Crystal  Symmetry  System  Functional  Remark  Bulk modulus B [GPa]  experimental value
KLiZnS$_2$  I$\bar{4}$m2, tetragonal  -  PET-MAD-S 1.6 (machine-learned potential)  -  32  -
Sc$_2$ZrPd  P4/mmm, tetragonal  -  r2SCAN  -  88  -
Nb$_2$Rh$_2$AlSb  I$\bar{4}$2d, tetragonal  -  r2SCAN  -  171  -
Sc$_3$SiCP$_2$N  Pm, monoclinic  -  MACE-MPA-0 (machine-learned potential)  -  103  -
MgSbTe$_2$I  C2/m, monoclinic  -  PBEsol  -  27  -
W$_8$Re  I4/mmm, tetragonal  at the lattice parameters of Nb$_8$Re  r2SCAN  -  203  -
C$_{16}$H$_{22}$Br$_6$F$_2$N$_2$Si  P$\bar{1}$, triclinic  -  rVV10  -  14  -
Fe$_2$PdNi$_5$  Pbam, orthorhombic  -  EAM (force field)  -  150  -
strontium bromide  R$\bar{3}$m, rhombohedral  -  HSE06+D3  -  11  -
YSiGe  P-6m2  P-6m2 order with 100% unlike pairs  PBEsol  -  80  -
indium antimonate  Cmmm, orthorhombic  -  PBEsol  -  175  -
CdMg$_7$S$_6$Se$_2$  P3m1, trigonal  -  SevenNet-l3i5 (machine-learned potential)  -  52  -
Ti2WMn3  P4/mmm  -  PBEsol  -  231  -
LaPd  Pnma, orthorhombic  -  PET-OMat-S (machine-learned potential)  -  66  -
MgBeGe2P4  I-4  -  PBEsol  -  78  -
Mn$_2$Fe$_4$PdNi$_5$  Pmm2, orthorhombic  -  PET-OMat-S (machine-learned potential)  -  148  -
LiBiS  P2$_1$/m, monoclinic  -  vdW-DF2  -  22  -
V$_2$TaC$_2$  C2/c, monoclinic  at the lattice parameters of Zr$_2$TaC$_2$  PET-OMat-S (machine-learned potential)  -  30  -
CuSiAsS  R3m, rhombohedral  -  MACE-MPA-0+D3(BJ) (machine-learned potential)  -  86  -
NbMn2Fe  P4/mmm  -  r2SCAN  doubtful: it relaxed to a cell whose proportions differ from the given one's by over 8%  113  -
Nb$_3$Co$_3$GeSi$_2$  P$\bar{6}$, hexagonal  -  PET-OMat-S (machine-learned potential)  -  194  -
YFeGe  P4/nmm, tetragonal  -  MACE-MPA-0 (machine-learned potential)  doubtful: it relaxed to a cell whose proportions differ from the given one's by over 8%  73  -
Pd$_3$Au$_2$Ga$_2$  C2/m, monoclinic  -  PBEsol  -  142  -
Rb$_2$SrF$_2$I$_2$  I4/mmm, tetragonal  at the lattice parameters of Rb$_2$CaF$_2$I$_2$  PBEsol  -  30  -
MgCuP  P4/nmm, tetragonal  -  BEEF-vdW  -  89  -
SiGe$_2$  C222$_1$, orthorhombic  -  SevenNet-0 (machine-learned potential)  -  50  -
TiPtNiHg  I$\bar{4}$m2, tetragonal  -  SevenNet-0 (machine-learned potential)  doubtful: it relaxed to a cell whose proportions differ from the given one's by over 8%  174  -
Nb$_3$TiSi$_2$Sn$_2$  P$\bar{3}$m1, trigonal  P$\bar{3}$m1 ordering, 20% unlike pairs  PBEsol  -  132  -
CoMn$_2$TiO$_6$  R3, rhombohedral  -  PET-OMat-S (machine-learned potential)  -  155  -
NaBaLaBr$_6$  P3, trigonal  -  r2SCAN  -  30  -
Ba$_2$Sc$_2$O$_5$  P4/mmm, tetragonal  P = 20 GPa  PBEsol  -  194  -
alpha-tungsten monoboride  -  -  PBEsol  -  361  bulk modulus 381 GPa (powder, radial X-ray diffraction in a diamond anvil cell to 36 GPa)